Within LDA, hexagonal LaAgAs (P6<sub>3</sub>/mmc, #194) is found to have an average volume per atom of 22 A^3/atom.
Pt2Mo-type MoNi2 (Immm) was studied in OFR2, where its average volume per atom equals 12 A^3/atom.
Within LDA, trigonal ZrSiC<sub>2</sub> (P3m1, #156) is found to have an average volume per atom of 13 A^3/atom.
Within rev-vdW-DF2, ZrTi2Ru (P4/mmm) is found to have an average volume per atom of 17 A^3/atom.
Fe2Co3Pd (P4mm) was studied in GAM, where its average volume per atom equals 13 A^3/atom.
rhombohedral MoV<sub>2</sub>S<sub>6</sub> (R-3, #148) (+1.6% uniaxial strain along [11-20]) was studied in LDA, where its average volume per atom equals 16 A^3/atom.
tetragonal FrInO<sub>2</sub> (I-42d, #122) was studied in r2SCAN0, where its average volume per atom equals 22 A^3/atom.
tetragonal TiTa<sub>2</sub>Al<sub>4</sub> (I4/mmm, #139) was studied in r²SCAN, where its average volume per atom equals 17 A^3/atom.
Within r2SCAN+SOC, tetragonal CaLa<sub>2</sub>Ga<sub>3</sub> (P4/mmm, #123) is found to have an average volume per atom of 26 A^3/atom.
Within rVV10, rhombohedral Bi<sub>3</sub>GaSe<sub>6</sub> (R3m, #160) is found to have an average volume per atom of 28 A^3/atom.
Within optB88-vdW, orthorhombic Na<sub>2</sub>PdPtP<sub>2</sub>S<sub>8</sub> (Fmmm, #69) is found to have an average volume per atom of 24 A^3/atom.
Within AM05, trigonal BaZnAsH (P3m1, #156) is found to have an average volume per atom of 20 A^3/atom.
Within r2SCAN+SOC, ScZn2Ge (P4/mmm) is found to have an average volume per atom of 16 A^3/atom.
cubic FrCsPb<sub>2</sub>F<sub>6</sub> (Fm-3m, #225) was studied in PET-MAD-S 1.6 (machine-learned potential), where its average volume per atom equals 23 A^3/atom.
monoclinic LiAsF<sub>6</sub> (C2/m, #12) was studied in PET-MAD-S 1.6 (machine-learned potential), where its average volume per atom equals 12 A^3/atom.
Within CHGNet 0.3.0 (machine-learned potential), A15 V<sub>3</sub>Pt (Pm-3n, #223) is found to have an average volume per atom of 14 A^3/atom. When it is measured, the volume is 13.95 Å³/atom (diffraction).